Calculated properties

InGa3P4 (Cm), +1.2% biaxial strain in the (100) plane | LDA | mean electron mass: 0.10 m_e
Li6Hf2O7 (C2/c), -3% biaxial strain in the (001) plane | PBE | hole mass (harmonic mean over directions): 1.201 m_e | energy relative to the unstrained cell: 17.24 meV/atom | mean in-plane stress, positive in tension: -8.782 GPa
Ga4Cu4NiPd (P4mm) | PBE | calculated band gap: 0.00 eV
Hf2SrBaO6 (P4/mmm) | HSE06@PBE | calculated band gap: 5.51 eV
VNbN2 (P3m1) | PBEsol | volume: 11.6 Å³/atom
WMoS3Se (P3m1), -1.5% biaxial strain in the (0001) plane | GW (G0W0@PBE) (remark: doubtful) | calculated band gap: 1.22 eV
GdNi9Si2 (I41/amd) | PBE+U | net moment: 0.58 μB/atom
Cr2MnO4 (F-43m), (001) biaxial strain, ε = -1% | PBEsol | largest spin moment on one atom: 3.786 μB | energy relative to the unstrained cell: 1.449 meV/atom | mean in-plane stress, positive in tension: -2.252 GPa
CoVB2 (I-4m2), under 5 GPa | PBE | density of states within about 0.2 eV of the Fermi level: 0.484 states/eV per atom
Zr2PbSnO6 (Pmm2) | PBE | energy of formation: -2.52 eV/atom
Ni2GeSi (Pmn2_1) | SevenNet-l3i5 (machine-learned potential) (remark: without LO-TO splitting) | top optical phonon: 350 cm-1
GaInZn4O7 (P6_3/mmc), (0001) biaxial strain, ε = -1.2% | PBE | lattice constant a: 3.285 Å | lattice constant c: 33.63 Å | density: 5.897 g/cm³ | mean distance to the nearest neighbour: 1.994 Å | shortest distance from O to its first shell of neighbours: 1.897 Å | longest distance from O to its first shell of neighbours: 2.202 Å; vs observed: unstrained GaInZn4O7 (P63/mmc): a = 3.285, c = 32.906 Å (single crystal, single-crystal XRD)
Al3InP2Sb2 (R3m) | r2SCAN | volume: 26.1 Å³/atom
GaP, (110) biaxial strain, ε = -1% | PET-OMAD-S (machine-learned potential) | lowest optical phonon at the zone centre (negative if imaginary): 351.6 cm⁻¹
CoMnGe (Pnma) | PBE | volume: 13.0 Å³/atom
zinc-blende NbN (F-43m) | PBE | bulk modulus: 227 GPa; vs observed: NbN (hexagonal epsilon-NbN, P63/mmc): bulk modulus = 360 GPa (powder, synchrotron XRD in diamond-anvil cell)
Si2CO6 (C222) | PBE | calculated band gap: 6.02 eV
ZnMgO2 (Cm), uniaxial strain ∥ [010]: +3% | r2SCAN+rVV10 | hole mass (harmonic mean over directions): 1.211 m_e
ZrTiN2 (P4/mmm) | MACE-MPA-0 (machine-learned potential) | shear modulus (Hill average): 124.9 GPa | Young's modulus (Hill average): 321.9 GPa | elastic constant C11: 417.2 GPa | elastic constant C12: 206.6 GPa | elastic constant C13: 140.0 GPa | elastic constant C33: 480.2 GPa
Sn3Zr3N8 (Imm2) | PET-MAD-S 1.6 (machine-learned potential) | volume: 13.4 Å³/atom
CoBr2, sheet, +2.4% uniaxial strain along a shortest lattice vector, other dimensions held | optB88-vdW | ionization energy: 6.01 eV
γ′-Co3Ta | PET-OMat-S (machine-learned potential) | volume: 12.0 Å³/atom; vs observed: volume = 12.36 Å³/atom (diffraction)
Ni2Mn3Si (Fd-3m), (001) biaxial strain, ε = +1.5% | r2SCAN+rVV10 | net moment: 1.95 μB/atom
TiZrHf2O8 (C222), biaxially strained by +3.6% in the (001) plane, cell otherwise fixed | PBEsol (remark: doubtful) | hole mass (harmonic mean over directions): 2.240 m_e
mullite-type Al4Bi2O9, (001) biaxial strain, ε = -0.75% | PBEsol | hole mass (harmonic mean over directions): 1.892 m_e | energy relative to the unstrained cell: 1.184 meV/atom | mean in-plane stress, positive in tension: -1.805 GPa
211 MAX phase Nb2CAl | r2SCAN | energy of formation: -0.63 eV/atom
ScYO3 (P2/m), biaxially strained by +1% in the (001) plane, cell otherwise fixed | LDA | hole mass (harmonic mean over directions): 0.887 m_e
ZnCl2, sheet | PBE | energy of formation: -1.16 eV/atom
Sn4S5Te2Se, 2D sheet | PBEsol (remark: doubtful) | work function: 5.17 eV
Cu2AgAu (P4/mmm) | PBE (remark: doubtful: it relaxed to a cell whose proportions differ from the given one's by over 8%) | lowest optical phonon at the zone centre (negative if imaginary): 76.95 cm⁻¹
Cu2NaBr3 (Cmcm) | r2SCAN | density: 4.141 g/cm³ | mean distance to the nearest neighbour: 2.601 Å | lattice constant a: 9.569 Å | lattice constant b: 13.04 Å | lattice constant c: 5.009 Å | mean distance from the Na site to its 8 nearest neighbours: 3.272 Å
Sn2SrPbO6 (P-6m2) | PBEsol | volume: 15.0 Å³/atom